Calculated properties

hybrid DFT (HSE06) predicts that tetragonal InAs (space group P4/nmm, tetragonal) has a computed energy band gap of 0.00 eV. As measured, InAs (zinc blende, F-43m) has a band gap of 0.36 eV.
GW (G₀W₀@HSE06) predicts that rhombohedral HfCdO₃ (space group R3c, rhombohedral) has a computed energy band gap of 4.46 eV.
hybrid DFT (HSE06) gives tetragonal Cu₂CaSrSi₂ (space group P4mm, tetragonal) a computed energy band gap of 0.00 eV.
HSE06+D3(BJ) predicts that CdI2-type SiS₂ (ε_[112̄0] = -0.5%, uniaxial) has a computed energy band gap of 2.19 eV.
hybrid DFT (HSE06) gives cubic KPN₂ (space group Fd3̄m, cubic) a computed energy band gap of 3.85 eV.
r2SCAN50 predicts that CsRbNiO2 (space group Cmcm) has a computed energy band gap of 7.47 eV.
hybrid DFT (HSE06) gives rhombohedral GaIn₃Mg₂O₈ (space group R3̄m, rhombohedral) a computed energy band gap of 3.63 eV.
mBJ gives MgGa2PbN4 (space group Pmm2) (on the lattice of MgGa2SnN4) a computed energy band gap of 1.12 eV.
DFT (r2SCAN) gives triclinic ZrSnI₅Cl (space group P1, triclinic) a computed energy band gap of 1.49 eV.
r2SCANh gives rhombohedral Ga₅In₂As₆Sb (space group R3m, rhombohedral) a computed energy band gap of 0.48 eV.
r2SCAN+D3(BJ) gives alpha-O (P = 4.5 GPa) a computed energy band gap of 1.39 eV.
hybrid DFT (HSE06) predicts that cubic ZrNiF₆ (space group Fm3̄m, cubic) (biaxially strained by -0.75% in the (001) plane) has a computed energy band gap of 6.32 eV.
rSCAN gives hexagonal PdTiGe (space group P6̄2m, hexagonal) (biaxially strained by +1.2% in the (0001) plane) a computed energy band gap of 0.00 eV.
hybrid DFT (HSE06) gives La3Lu3Bi2O6 (space group Cm) a computed energy band gap of 0.71 eV.
hybrid DFT (HSE06) gives beta-TeO₃ (biaxially strained by -4.5% in the (112̄0) plane) a computed energy band gap of 3.42 eV. As measured, unstrained TeO3 (R-3c) has a band gap of 3.1 eV (reanalysis of a published diffuse reflectance spectrum).
HISS gives tetragonal GaPt₂Zr₂Sb (space group I4̄2d, tetragonal) a computed energy band gap of 1.45 eV.
HSEsol gives tetragonal AuMoV₂ (space group P4/mmm, tetragonal) (lattice fixed to that of Ti₂MoAu) a computed energy band gap of 0.00 eV.
AM05 predicts that BaSrSc4S4Se4 (space group C222) has a computed energy band gap of 2.17 eV.
WC predicts that ScGaAlN3 (space group P3m1) (+1% uniaxial strain along [1-100]) has a computed energy band gap of 1.25 eV.
DFT (r2SCAN) gives tetragonal Zn₃AuPt₂ (space group P4/mmm, tetragonal) (P = 4.5 GPa) a computed energy band gap of 0.00 eV.
CAM-B3LYP gives M'-TaYO₄ (+2% biaxial strain in (100), no Poisson relaxation) a computed energy band gap of 8.92 eV. When TaYO4 (P2/c) is measured, the optical gap is 5.1 eV (at an unstated temperature, from absorption and luminescence, on a powder).
hybrid DFT (HSE06) predicts that BiAg2GaS4 (space group I-4) has a computed energy band gap of 2.29 eV.
HSEsol predicts that trigonal Si₇C₅ (space group P31m, trigonal) has a computed energy band gap of 2.19 eV.
hybrid DFT (HSE06) predicts that tetragonal ZnPtHfSc (space group P4mm, tetragonal) has a computed energy band gap of 0.00 eV.
hybrid DFT (HSE06) gives monoclinic GaAl₂InSc₂N₆ (space group Pm, monoclinic) a computed energy band gap of 2.88 eV.
DD-r2SCANH+SOC predicts that orthorhombic Al₂GaAs₃ (space group C222₁, orthorhombic) has a computed energy band gap of 2.18 eV.
M06-SX predicts that rhombohedral AlNaS₂ (space group R3m, rhombohedral) has a computed energy band gap of 3.64 eV.
hybrid DFT (HSE06) predicts that trigonal Hg₂Cd₄STe₅ (space group P3m1, trigonal) (biaxially strained by -2% in the (0001) plane) has a computed energy band gap of 0.33 eV.
HSEsol gives tetragonal HfAlNaO₄ (space group I4̄, tetragonal) a computed energy band gap of 5.68 eV.
DD-RSH-CAM predicts that rhombohedral Ba₂NF (space group R3̄m, rhombohedral) (P = 6 GPa) has a computed energy band gap of 2.32 eV.
B1WC gives HgBiOSe (space group C2) (on the lattice of HgBiOS) a computed energy band gap of 1.57 eV.
DFT-PBEsol predicts that orthorhombic AgV₃ (space group Cmmm, orthorhombic) has a computed energy band gap of 0.00 eV.